Simulation summary

* rhombohedral Cs$_{3}$Mo$_{2}$Cl$_{9}$ in R3m, #160: PBE largest local moment 1.38 μ_B, saturation magnetization 0.00 T, E(lowest non-FM order) − E(FM) -127 meV per magnetic atom
* rhombohedral ErMoAl$_{4}$Ge$_{2}$ in R-3m, #166: r2SCAN theoretical density 5.56 g/cm³, formation energy with respect to competing phases 210 meV per atom, N(E$_{F}$) 0.30 per eV per atom
* tetragonal TiNbC$_{2}$ in P4/mmm, #123: r2SCAN mean atomic volume 10.7 Å3/atom
* GdFeO3-type bismuth nickel oxide: r2SCAN theoretical density 9.37 g/cm³, cohesive energy 4.23 eV/atom, N(E$_{F}$) 0.20 per eV per atom
* hexagonal K$_{2}$LiAlH$_{6}$ in P6$_{3}$mc, #186: r2SCAN mean atomic volume 12.2 Å3/atom
* orthorhombic SrHg$_{2}$ZnO$_{4}$ in I222, #23: HSEsol calculated smallest direct gap 2.87 eV, theoretical density 8.33 g/cm³, formation energy with respect to competing phases 129 meV per atom
* tetragonal K$_{2}$NiCoF$_{6}$ in P4/mmm, #123: PBE mean atomic volume 13.7 Å3/atom
* monoclinic Gd$_{5}$Ru$_{2}$O$_{12}$ in C2/m, #12: r2SCAN largest local moment 6.86 μ_B
* hexagonal Au$_{2}$In$_{2}$Ga in P6$_{3}$/mmc, #194: r2SCAN net magnetic moment μ 0.00 μ_B/atom
* monoclinic Cr$_{2}$VF$_{6}$ in P2$_{1}$/c, #14: r2SCAN+U ΔE$_{f}$ -2.76 eV/atom
* monoclinic gadolinium sesquichloride in C2/m, #12: PBE net magnetic moment μ 0.00 μ_B/atom
* rhombohedral iron trifluoride in R-3c, #167: r2SCAN+U maximal altermagnetic spin-splitting energy 0.14 eV, energy by which the lowest altermagnetic ordering is favored over its best non-AM competitor 41.3 meV per magnetic atom
* monoclinic NaVWO$_{6}$ in Cm, #8: DD-r2SCANH with spin-orbit coupling DD-r2SCANH minimum direct gap minus fundamental gap 0.02 eV
* orthorhombic barium metasilicate in P2$_{1}$2$_{1}$2$_{1}$, #19: PBE theoretical density 4.28 g/cm³, formation energy with respect to competing phases 23 meV per atom, cohesive energy 6.13 eV/atom [measured: density = 4.399 g/cm³ (orthorhombic, 298 K)]
* monoclinic BaAg$_{2}$SnSe$_{4}$ in P2/c, #13: r2SCAN mean atomic volume 31.7 Å3/atom [measured: BaAg2SnSe4 (I222): volume = 27.81 Å³/atom (298 K, diffraction)]
* orthorhombic CsLiHfSe$_{2}$S in Cmcm, #63: r2SCAN shear modulus 23 GPa, tensile modulus 56 GPa